Calculated properties

Hf2GeN4 (space group I-42d, No. 122) | hybrid DFT (HSE06) (remark: doubtful: it includes the strain energy of another functional's geometry) | energy of mixing ΔE_mix (reference states: Hf3N4 and Ge3N4, both in space group I-43d): 46.40 meV/atom
Mn5Ga (space group Cmmm) | DFT-PBEsol | bulk modulus: 225 GPa
Sc4InYN6 (space group C2/m, No. 12) | hybrid DFT (HSE06) | calculated bandgap energy: 1.8 eV
TlZrS2Cl (space group P21/m, No. 11) | DFT-PBEsol | V/N: 26 A^3/atom
PtAlSn (space group F-43m) | DFT (r2SCAN) | N(E) within ~0.2 eV of E_F: 0.320 states/eV per atom | average band velocity magnitude at E_F: 10.39 10⁵ m/s | ħω_p (directional average): 7.212 eV | direction-averaged ρλ: 10.76 10⁻¹⁶ Ω m²
3R-molybdenum diselenide | r2SCAN+D3(BJ) | unit-cell parameter a: 3.304 Å | unit-cell parameter c: 19.48 Å | density: 6.869 g/cm3 | average nearest-neighbor distance ⟨d_NN⟩: 2.525 Å [expt.: a = 3.292, c = 19.392 Å (3-layer polytype, powder); MoSe2 (2H, P63/mmc): density = 6.9 g/cm³]
Pb2Sn4Se5Te (space group P3m1, No. 156) | MACE-MPA-0 (machine-learned potential) (remark: without LO-TO splitting) | top zone-centre optical mode: 156 cm-1
Pb6S3Se2Te (space group C2/m, No. 12) | DFT-PBEsol | θ_D^el: 211.0 K
Ta5W3 (space group Cmmm) | rSCAN | N(E) within ~0.2 eV of E_F: 0.872 states/eV per atom
Ga4S4TeSe (space group Imm2, No. 44) | DFT (r2SCAN) | electron band mass: 0.45 m_0
Ir6Zn3ZrAl2 (space group Immm), -0.75% biaxial strain in the (100) plane | PET-OMat-S (machine-learned potential) | E_strained − E_unstrained: 1.955 meV/atom | avg. in-plane stress (+ = tension): -2.927 GPa
V4FeW3 (space group Im-3m, No. 229), under +5.4% shear between [110] and [001] | hybrid DFT (HSE06) (remark: without LO-TO splitting) | top zone-centre optical mode: 338 cm-1
SrMnSnSb (space group Cmcm, No. 63) | HISS | calculated bandgap energy: 0.0 eV
TiIrAgAl6 (space group P4mm, No. 99), at the lattice parameters of TiIrCuAl6 | SCAN | calculated bandgap energy: 0.0 eV
ordered Cd0.25Zn0.75Se (space group P-43m, No. 215) | MACE-MPA-0+D3(BJ) (machine-learned potential) | V/N: 24 A^3/atom
Mg2STe (space group R3m), +1.5% biaxial strain in the (0001) plane | PET-MAD-S 1.6 (machine-learned potential) | V/N: 28 A^3/atom
Ag4Pt2InAl (space group P-6m2) | SG4 | formation energy: -0.2 eV/atom
lithium peroxide (space group C2/m, No. 12), -1.2% uniaxial strain parallel to [010] | DFT-PBEsol | E_strained − E_unstrained: 0.471 meV/atom | uniaxial normal stress (compression negative): -1.100 GPa
Sr3NF3 (space group Pm-3m) | PET-MAD-S 1.6 (machine-learned potential) | longitudinal wave velocity of the polycrystalline aggregate: 5.493 km s⁻¹ | transverse elastic wave velocity in the polycrystal: 3.242 km s⁻¹ | θ_D^el: 397.3 K
Sc2ZnGeO6 (space group R3) | r2SCAN+D3(BJ)-ATM | electron band mass: 0.51 m_0
AlB2-type titanium diboride (space group P6/mmm, No. 191) | DFT (r2SCAN) (remark: doubtful: two programs disagree under PBEsol) | intrinsic resistivity at 300 K: 7 μΩ·cm [expt.: resistivity = 7 μΩ cm]
spinel MgV2O4 (space group Fd-3m, No. 227) | PBEsol+SOC (remark: not the ground state) | N(E) within ~0.4 eV of E_F: 0.649 states/eV per atom | largest atomic spin magnetic moment: 1.743 μ_B | maximum absolute m_orb over all atomic sites: 0.039 μ_B [expt.: ordered moment = 0.47 μB (for V, the component along c, at a low temperature, by neutron diffraction, on a single crystal)]
cadmium cyanamide (space group C2/m, No. 12) | DFT-PBEsol | V/N: 13 A^3/atom [expt.: CdCN2 (R-3m): volume = 13.10 Å³/atom (diffraction)]
AlGa2SbO7 (space group Cm, No. 8) | M06-SX | calculated E_g^dir: 4.186 eV